1. Ca₃SiSe (Imma, No. 74), -1% biaxial strain in the (001) plane: DFT-r2SCAN a-axis length 7.345 Å, b lattice parameter 11.29 Å, unit cell dimension c 7.376 Å, mass per unit volume 2.468 g/cc, avg. NN distance rNN 2.845 Å, smallest first-neighbour distance of silicon 2.917 Å
2. HfZr3S8 (P-4m2): SevenNet-l3i5+D3(BJ) (machine-learned potential) lowest q = 0 optical phonon frequency ν_opt (minus sign if imaginary) -34.73 1/cm
3. matlockite-type BaFCl (P4/nmm, No. 129), at 3 GPa: DFT-PBE cell volume per atom 22.7 A^3/atom [expt.: BaFCl (P4/nmm) at ambient pressure: volume = 23.25 Å³/atom (diffraction)]
4. Mn2TeSe (P3m1), spins ferromagnetic: DFT-PBE magnetic moment 2.46 μB per atom
5. beta-silicon nitride: DFT-PBEsol theoretical min. direct gap 4.381 eV [expt.: Si3N4 (cubic spinel, Fd-3m): band gap = 4.8 eV (powder, soft X-ray absorption and emission spectroscopy)]
6. Li₅NCl₂ (R3̄m, No. 166), at 6 GPa: PET-OMat-S (machine-learned potential) cell volume per atom 12.1 A^3/atom
7. Sn₇Si (P4̄3m, No. 215): DFT-PBEsol (remark: doubtful) calculated Vickers hardness (empirical relation) 2.748 GPa, longitudinal wave velocity of the polycrystalline aggregate 3.583 km s⁻¹, vt (polycrystal) 1.834 km s⁻¹, Debye temperature derived from elastic moduli 190.8 K
8. cubic perovskite lead metastannate: DFT-r2SCAN Voigt–Reuss–Hill shear modulus 92.82 GPa, Hill Young's modulus EH 235.8 GPa, elastic stiffness coefficient c11 305.5 GPa, elastic stiffness coefficient c12 104.1 GPa, elastic stiffness coefficient c44 87.93 GPa
9. rhombohedral germanium telluride, +0.8% biaxial strain in the (11-20) plane: DFT-PBEsol a-axis length 4.184 Å, unit cell dimension c 10.57 Å, mass per unit volume 6.261 g/cc, avg. NN distance rNN 2.828 Å, smallest first-neighbour distance of germanium 2.828 Å, maximum first-shell Ge–neighbour separation r_max 3.169 Å [expt.: unstrained GeTe (rhombohedral, low-temperature, R3m): density = 6.29 g/cm³ (x-ray density); unstrained GeTe (rhombohedrally distorted NaCl type, R3m): a = 4.19, c = 10.6 Å]
10. NaSbBr₄, two-dimensional (2D) nanosheet, on the lattice of AgSbBr4: DFT (LDA) VBM depth below vacuum 6.88 eV
11. Pb₂ZrSnO₆ (Fm3̄m, No. 225), at 5 GPa: DFT-PBEsol a-axis length 8.120 Å, mass per unit volume 8.937 g/cc, avg. NN distance rNN 2.191 Å, smallest first-neighbour distance of tin 2.018 Å, maximum first-shell Sn–neighbour separation r_max 2.018 Å, volume change -2.742 %
12. In2AlP2As (P3m1): PET-MAD-S 1.6 (machine-learned potential) (remark: without LO-TO splitting) highest phonon wavenumber at q = 0 (without LO–TO splitting) 423 1/cm
13. ScGaAl₂N₄ (P4̄2m, No. 111): DFT-PBEsol a-axis length 4.511 Å, unit cell dimension c 4.563 Å, mass per unit volume 4.017 g/cc, avg. NN distance rNN 1.938 Å
14. gallium phosphide (R3̄m, No. 166): r2SCAN+D3(BJ) CBM effective mass 0.28 m₀ [expt.: GaP (zincblende, F-43m): electron mass = 0.35 m_e]
15. ZrTiSi₂O₈ (P3, No. 143): DFT-PBEsol theoretical energy band gap 4.15 eV
16. FeCoPtNi (Pmm2, No. 25): PET-OMat-S (machine-learned potential) cell volume per atom 12.4 A^3/atom
17. Pb₂SbNbTe₆ (P3̄m1, No. 164): PET-OMat-S (machine-learned potential) lowest q = 0 optical phonon frequency ν_opt (minus sign if imaginary) -106.0 1/cm
18. B₁₂PbSn (P4/mmm, No. 123), at 12 GPa: DFT-PBE (remark: doubtful) CBM effective mass 0.26 m₀
19. LiPSe₂ (Cm, No. 8): PET-MAD-S 1.6 (machine-learned potential) cell volume per atom 20.6 A^3/atom
20. PbSrSn₂O₆ (I4̄2m, No. 121): DFT-PBE theoretical min. direct gap 1.742 eV
21. molybdenum disulfide, two-dimensional (2D) nanosheet, +1% uniaxial strain along a shortest lattice vector: DFT-PBE (remark: without LO-TO splitting) highest phonon wavenumber at q = 0 (without LO–TO splitting) 457 1/cm
22. rutile hafnium oxide, -3% uniaxial strain along [100]: CHGNet 0.3.0 (machine-learned potential) E_strained − E_unstrained 4.192 meV atom⁻¹, longitudinal stress in uniaxial tension (+) or compression (−) -3.372 GPa
23. In₂Cu (Fm3̄m, No. 225), -0.8% uniaxial strain along [001]: DFT (LDA) (remark: without LO-TO splitting) highest phonon wavenumber at q = 0 (without LO–TO splitting) 166 1/cm
24. WMoS₂Se₂ (P6̄m2, No. 187), -4.5% biaxial strain in the (0001) plane: GFN1-xTB (tight binding) E_strained − E_unstrained 48.92 meV atom⁻¹, average in-plane stress (tensile positive) -10.37 GPa
25. VPtSe₄ (C2/m, No. 12), +2.4% biaxial strain in the (100) plane, other dimensions held: PBE+D3(BJ) mean density of states in a window of roughly ±0.2 eV centred on EF 0.436 states/eV per atom, spin polarization near the Fermi level 64.36 %, highest spin moment of any atom 1.359 μB, E_strained − E_unstrained 11.03 meV atom⁻¹, average in-plane stress (tensile positive) 3.537 GPa
26. B2 rubidium iodide, -1% biaxial strain in the (001) plane: DFT-r2SCAN (remark: without LO-TO splitting) highest phonon wavenumber at q = 0 (without LO–TO splitting) 67 1/cm [expt.: RbI (Fm-3m): highest zone-centre phonon = 76 cm⁻¹ (film, far-infrared transmission)]
27. Ba₂SrHf₃O₉ (P4/mmm, No. 123): DFT-r2SCAN CBM effective mass 0.49 m₀
28. InAlP2 (P-4m2): HSE06@PBE theoretical energy band gap 2.26 eV [expt.: In0.5Al0.5P (zincblende random alloy, F-43m): smallest direct gap = 2.6 eV (film, low-temperature optical absorption)]
29. alpha-lithium antimonide: PBE+D3 hole conductivity effective mass (directional harmonic mean) 0.418 m₀
30. HfZrTi₂Si₄ (Pm, No. 6): SevenNet-0 (machine-learned potential) cell volume per atom 16.3 A^3/atom
31. inverse Heusler Ti₂CoSi: DFT-PBE a-axis length 6.021 Å, mass per unit volume 5.561 g/cc, avg. NN distance rNN 2.607 Å, smallest first-neighbour distance of cobalt 2.607 Å, maximum first-shell Co–neighbour separation r_max 2.607 Å
32. Sn₃Si₅ (R3m, No. 160): PET-OMat-S (machine-learned potential) (remark: without LO-TO splitting) highest phonon wavenumber at q = 0 (without LO–TO splitting) 449 1/cm